DFT results

r2SCAN+rVV10 run on InAlS3 (space group Cmc2_1), at a temperature of 600 K finished: κ_ph = 1.7 W/mK, phonon thermal conductivity of the isotopically pure crystal = 1.7 W/mK, lattice thermal conductivity of a polycrystal with 100 nm grains = 1.5 W/mK, lattice heat diffusivity = 0.90 mm²/s, heat capacity at constant volume (C_v) = 1.92 MJ/(m³ K), heat-capacity-weighted anharmonic phonon linewidth as a percentage of frequency = 6.9
r2SCAN+rVV10 run on tin(II) methylphosphonate (space group P2_1/c) finished: largest phonon frequency in the Brillouin zone = 3118 cm⁻¹, centroid of the phonon DOS = 848 cm⁻¹, Debye temperature Θ_D based on the mean phonon frequency ⟨ω⟩ = 1628 K, widest gap in the phonon density of states = 1567 cm⁻¹, ZPE = 157.8 meV atom⁻¹, constant-volume specific heat capacity at 298 K = 0.563 J/(g K)
HSE06 + spin-orbit coupling run on low-temperature germanium disulfide (space group Fdd2), hole carriers (remark: The holes are so heavy that they may hop rather than move in bands, which the calculation assumes) finished: Seebeck coefficient (1e+18 cm⁻³ doping, 900 K) = 851 μV K⁻¹, Seebeck coefficient (1e+19 cm⁻³ doping, 900 K) = 653 μV K⁻¹, Seebeck coefficient (1e+20 cm⁻³ doping, 900 K) = 455 μV K⁻¹, Seebeck coefficient (1e+21 cm⁻³ doping, 900 K) = 256 μV K⁻¹
r2SCAN+U run on γ-trititanium pentoxide (remark: has imaginary modes) finished: lowest phonon frequency ω_min (imaginary shown as negative) = -108 cm⁻¹
r²SCAN run on Mg2BN2Br (space group C2/c), at a temperature of 300 K finished: κ_ph = 4.4 W/mK, phonon thermal conductivity of the isotopically pure crystal = 4.5 W/mK, lattice thermal conductivity of a polycrystal with 100 nm grains = 3.5 W/mK, lattice heat diffusivity = 2.3 mm²/s, heat capacity at constant volume (C_v) = 1.95 MJ/(m³ K), heat-capacity-weighted anharmonic phonon linewidth as a percentage of frequency = 1.9
r2SCAN + spin-orbit coupling run on YbMg2Sb2 (space group P-3m1), holes (remark: The undoped crystal's own electrons and holes change the coefficient by 10 μV/K or more up to 10²¹ per cm³ at 300 K, up to 10²¹ at 600 K and up to 10²¹ at 900 K, and the second set's often at heavier doping and lower temperature too. Those values, of which some even have their sign reversed, hang on the overlap, and on giving electrons and holes the same relaxation time. r2SCAN can close a real gap. HSE06 gives these bands a gap of 0.65 eV; The holes are so heavy that they may hop rather than move in bands, which the calculation assumes) finished: Seebeck coefficient (1e+18 cm⁻³ doping, 900 K) = -81 μV K⁻¹, Seebeck coefficient (1e+19 cm⁻³ doping, 900 K) = -81 μV K⁻¹, Seebeck coefficient (1e+20 cm⁻³ doping, 900 K) = -82 μV K⁻¹, Seebeck coefficient (1e+21 cm⁻³ doping, 900 K) = -91 μV K⁻¹
r²SCAN run on MgZn7O8 (space group Cm), at a temperature of 600 K finished: force from third-order IFCs as % of that from second-order IFCs at classical thermal displacements = 30, four-phonon percentage of the total scattering rate of heat-carrying phonons = 19
r2SCAN + spin-orbit coupling run on Mg2CdO3 (space group P-3m1), negative charge carriers (e⁻) finished: Seebeck coefficient (1e+18 cm⁻³ doping, 900 K) = -496 μV K⁻¹, Seebeck coefficient (1e+19 cm⁻³ doping, 900 K) = -300 μV K⁻¹, Seebeck coefficient (1e+20 cm⁻³ doping, 900 K) = -128 μV K⁻¹
r2SCAN+U run on Na4FeO3 (space group Cc) finished: Na root mean square displacement (1D RMSD) at 298 K = 0.125 Å, Fe root mean square displacement (1D RMSD) at 298 K = 0.097 Å, O root mean square displacement (1D RMSD) at 298 K = 0.108 Å
r2SCAN+U and HSE06 run on CrHPO3·2H2O (space group P2_12_12_1) finished: wavenumber of the most intense infrared band = 3109 cm⁻¹, absolute infrared intensity of the most intense band = 1639 km/mol, summed IR intensity ΣI_IR = 10923 km/mol, frequency of the highest polar LO mode = 3643 cm⁻¹
r2SCAN+rVV10 run on ZnMnAl4Se8 (space group P-4), at a temperature of 600 K finished: phonon frequency at which cumulative κ_lat reaches 50% of the total = 38 cm⁻¹, phonon frequency at which cumulative κ_lat reaches 90% of the total = 86 cm⁻¹
r2SCAN+rVV10 and r2SCAN run on BaAg2SiSe4 (space group I222) finished: mean energy of the longitudinal polar phonons = 18 meV
r²SCAN run on CrB-type CaSi (space group Cmcm) finished: electrical resistivity at 300 K = 37 uOhm cm; vs lab value: resistivity = 282 μΩ cm (polycrystal, 273 K)
r2SCAN + spin-orbit coupling run on MgZnTe2 (space group P-4m2), hole carriers finished: Seebeck coefficient (1e+18 cm⁻³ doping, 300 K) = 500 μV K⁻¹, Seebeck coefficient (1e+19 cm⁻³ doping, 300 K) = 306 μV K⁻¹, Seebeck coefficient (1e+20 cm⁻³ doping, 300 K) = 134 μV K⁻¹, Seebeck coefficient (1e+21 cm⁻³ doping, 300 K) = 39 μV K⁻¹
r2SCAN + spin-orbit coupling run on MgGa2SnO6 (space group R3), electrons finished: Seebeck coefficient (1e+18 cm⁻³ doping, 600 K) = -417 μV K⁻¹, Seebeck coefficient (1e+19 cm⁻³ doping, 600 K) = -226 μV K⁻¹, Seebeck coefficient (1e+20 cm⁻³ doping, 600 K) = -77 μV K⁻¹
r2SCAN + spin-orbit coupling run on Zn3Ta2O8 (space group C2/c), negative charge carriers (e⁻) finished: Seebeck coefficient (1e+18 cm⁻³ doping, 900 K) = -704 μV K⁻¹, Seebeck coefficient (1e+19 cm⁻³ doping, 900 K) = -506 μV K⁻¹, Seebeck coefficient (1e+20 cm⁻³ doping, 900 K) = -314 μV K⁻¹, Seebeck coefficient (1e+21 cm⁻³ doping, 900 K) = -147 μV K⁻¹